Simulation summary

## Au6Sn2Bi (C2/c)
PBEsol results
bulk modulus: 93 GPa

## tetragonal Al₄Co₅Ta (#123)
MACE-MPA-0 (machine-learned potential) results
bulk modulus: 193 GPa

## monoclinic C₃N₆Y₂ (#12)
r2SCAN results
bulk modulus: 109 GPa

## CdHg2Zn2S5 (R3m)
PET-OMat-S (machine-learned potential) results
bulk modulus: 56 GPa

## CaPdBN (P4/nmm)
PET-MAD-S 1.6 (machine-learned potential) results
bulk modulus: 121 GPa

## tetragonal LuPO₄ (lutetium phosphate) (#125)
r2SCAN results
bulk modulus: 176 GPa
measured: LuPO4 (I41/amd): bulk modulus 184 GPa (powder, high-pressure X-ray diffraction)

## hexagonal CaGa₂Pt₃ (#191)
SevenNet-0 (machine-learned potential) results
bulk modulus: 145 GPa

## Ag6AsPO8 (R3)
MACE-MPA-0 (machine-learned potential) results
bulk modulus: 60 GPa

## hexagonal Al₃CrGe₂La₃ (#189)
SevenNet-l3i5 (machine-learned potential) results
bulk modulus: 71 GPa

## tetragonal Al₅Fe₄Ni (#123)
MACE-MPA-0 (machine-learned potential) results
bulk modulus: 153 GPa

## rhombohedral In₂Ti₃ (#166)
PET-OMat-S (machine-learned potential) results
bulk modulus: 95 GPa

## orthorhombic AgCaNRhSr (#47)
LDA results
bulk modulus: 90 GPa

## orthorhombic Ga₄ScZr (#44)
PET-OMAD-S (machine-learned potential) results
bulk modulus: 94 GPa

## monoclinic Ba₄Cu₃ (#12)
PBEsol results
bulk modulus: 18 GPa

## tetragonal CoFe₂Ni₄Pt₇ (#99)
SevenNet-l3i5 (machine-learned potential) results
bulk modulus: 180 GPa

## La3NPSb (P21/m)
SevenNet-l3i5 (machine-learned potential) results
bulk modulus: 52 GPa

## tetragonal Ag₄CaP₂ (#136)
PBEsol results
bulk modulus: 96 GPa

## monoclinic Cd₃SSe₃TeZn₂ (#8)
Stillinger-Weber (force field) results
bulk modulus: 62 GPa

## monoclinic Al₃Ca₂Se₆ (#12)
PET-MAD-S 1.6 (machine-learned potential) results
bulk modulus: 56 GPa

## monoclinic CaCu₃O₆Sr₂ (#12)
SevenNet-0 (machine-learned potential) results
bulk modulus: 112 GPa

## triclinic AlAs₂GaInSb (#1)
PBEsol results
remark: doubtful: it relaxed to a cell whose proportions differ from the given one's by over 8%
bulk modulus: 59 GPa

## PdAuAgCu (P4mm)
PET-MAD-S 1.6 (machine-learned potential) results
bulk modulus: 123 GPa

## triclinic Cs₃FrH₄O₄ (#1)
HSE06 results
bulk modulus: 12 GPa

## MnFe8 (I4/mmm)
MEAM (force field) results
bulk modulus: 168 GPa

## tetragonal AsBiLi₂Mg₂ (#115)
HSE06 results
bulk modulus: 42 GPa

## Cs2Pt2NiSe4 (Fmmm)
PET-OMat-S (machine-learned potential) results
bulk modulus: 19 GPa

## Nb2ZrVB3 (Cm)
r2SCAN results
bulk modulus: 172 GPa

## Hf4Zr3ScAl12 (P1)
PET-OMat-S (machine-learned potential) results
bulk modulus: 106 GPa

## orthorhombic Ge₄NiPt₅ (#38)
PBEsol results
bulk modulus: 186 GPa

## orthorhombic LaPd₂RhSn₃Y₂ (#38)
PET-OMat-S (machine-learned potential) results
bulk modulus: 92 GPa

## Ti2Fe3As2 (R3m)
PBEsol results
bulk modulus: 210 GPa

## rhombohedral AgInPd₂Sc₄ (#166)
SevenNet-l3i5 (machine-learned potential) results
bulk modulus: 85 GPa